monoclinic tungsten sulfoselenide (WSeS) (Cm, #8) (+1% biaxial strain in the (001) plane) was studied in GFN1-xTB (tight binding), where its energy relative to the unstrained cell equals 2.418 meV/atom and its mean in-plane stress, positive in tension equals 2.137 GPa.

Within MACE-MPA-0 (machine-learned potential), monoclinic Pt4GeSi3 (Pm, #6) (+1% uniaxial strain along [010]) is found to have a volume of 15.6 Å³/atom.

orthorhombic Zr3TiO8 (Pmm2, #25) was studied in GGA-PBE (remark: doubtful), where its mean electron mass equals 2.64 m_e.

Within r²SCAN, Au2PbPBi (Amm2) is found to have a density of states within about 0.2 eV of the Fermi level of 0.407 states/eV per atom.

Within SevenNet-l3i5 (machine-learned potential), Co2ZrTiO6 (R3) is found to have a bulk modulus of 154 GPa.

monoclinic Th2N2BrCl (P21/m, #11) (-1.5% biaxial strain in the (001) plane) was studied in r2SCAN+rVV10, where its volume equals 19.7 Å³/atom.

Ga2PC2 (I4/mmm) (on the lattice of Ga2BC2) was studied in GGA-PBE, where its density of states within about 0.2 eV of the Fermi level equals 0.263 states/eV per atom.

Within WC, rhombohedral Al7P3As2Sb2 (R3m, #160) (-3% biaxial strain in the (0001) plane) is found to have a volume of 22.8 Å³/atom.

monoclinic GeSiO4 (P21/c, #14) was studied in PBEsol+U, where its volume equals 8.7 Å³/atom.

Sr2Pd5Cd5 (P-6m2) (-1.2% biaxial strain in the (0001) plane) was studied in GGA-PBE, where its volume equals 21.7 Å³/atom.

tetragonal hafnia was studied in DFT-LDA, where its calculated band gap equals 4.53 eV. Experiment gives HfO2 (P21/c) a band gap of 5.9 eV.

Within r²SCAN, orthorhombic iron antimonate (FeSbO4) (Cmmm, #65) (+2.4% uniaxial strain along [010], other dimensions held) is found to have a calculated band gap of 1.49 eV.

Within r²SCAN, Li5SbO (F-43m) (on the lattice of Li5BiO) is found to have a calculated smallest direct gap of 1.153 eV.

Within HSEsol, tetragonal Sn2ZrTiO6 (P4mm, #99) (remark: doubtful: the step to a band edge, which was taken from another method's bands, may not hold here) is found to have a calculated smallest direct gap of 3.629 eV.

α-gallium nitride (+4.5% biaxial strain in the (0001) plane, other dimensions held) was studied in GGA-PBE, where its calculated band gap equals 1.06 eV. When unstrained GaN (P63mc) is measured, the band gap is 3.36 eV (bulk).

monoclinic SiGeAs2O (P21, #4) was studied in r²SCAN, where its energy of formation equals -0.60 eV/atom.

monoclinic Pt2GeSi (P21/c, #14) was studied in GGA-PBE, where its mean distance from the Pt site to its first shell of neighbours equals 2.671 Å.

Within SevenNet-l3i5 (machine-learned potential), a two-dimensional structure of Sc2SeTe2 is found to have a mean in-plane Young's modulus of the sheet of 55.02 N/m.

Within r²SCAN, Rb2NaAgTi2O6 (C2) is found to have a lattice constant a of 5.932 Å, a lattice constant b of 11.12 Å, a lattice constant c of 5.562 Å, a density of 4.482 g/cm³, a mean distance to the nearest neighbour of 2.090 Å and a β of the conventional cell of 94.75 °.

Within GGA-PBE, orthorhombic MnFeCo3Pd3 (Pmmm, #47) (remark: doubtful) is found to have an energy of formation of 0.01 eV/atom.

Within PET-OMat-S (machine-learned potential), hexagonal Pd2Co2GeSi (P-6m2, #187) (remark: not the ground state) is found to have a lowest optical phonon at the zone centre (negative if imaginary) of 66.93 cm⁻¹.

trigonal Cu2InGaO4 (P-3m1, #164) (-2% uniaxial strain along [0001]) was studied in MACE-MPA-0 (machine-learned potential), where its energy relative to the unstrained cell equals 4.584 meV/atom and its uniaxial stress, positive in tension equals -5.695 GPa.

Within CHGNet 0.3.0 (machine-learned potential), rock salt germanium selenide (Fm-3m, #225) is found to have a bulk modulus of 44 GPa. In the lab, GeSe (Pnma) shows a bulk modulus of 37.9 GPa.

Within GGA-PBEsol, orthorhombic W2MoSi6 (C222, #21) (-0.5% uniaxial strain along [001]) is found to have an energy relative to the unstrained cell of 0.398 meV/atom and a uniaxial stress, positive in tension of -1.861 GPa.

Within GGA-PBE, trigonal Pb6S5Se (P-3m1, #164) (+2.4% biaxial strain in the (0001) plane) is found to have a strain normal to the (0001) plane of -2.409 %.

westerveldite (iron arsenide) was studied in CHGNet 0.3.0 (machine-learned potential), where its volume equals 13.3 Å³/atom. In the lab, it shows a volume of 13.81 Å³/atom (diffraction).

Within HSE06@PBE, monoclinic CsLuC2O6 (C2/c, #15) (at 20 GPa) is found to have a calculated band gap of 6.75 eV.

triclinic InGa3Al2P2As4 (P1, #1) (P1 order with 36% unlike pairs) was studied in GGA-PBEsol, where its energy of formation equals -0.35 eV/atom.

wurtzite indium antimonide (P63mc, #186) was studied in SevenNet-0 (machine-learned potential), where its bulk modulus equals 37 GPa. When InSb (phase not stated) is measured, the bulk modulus is 46.9 GPa (298 K, cubic, from single-crystal elastic constants).

tetragonal LiSrMn2F11 (I4/mcm, #140) was studied in PBE+U, where its largest spin moment on one atom equals 2.950 μB.

trigonal Ni3AgInBi (P3m1, #156) was studied in PET-OMat-S (machine-learned potential), where its bulk modulus equals 106 GPa.

GePSe3 (P21/c) was studied in HSE06@PBE, where its calculated band gap equals 2.19 eV.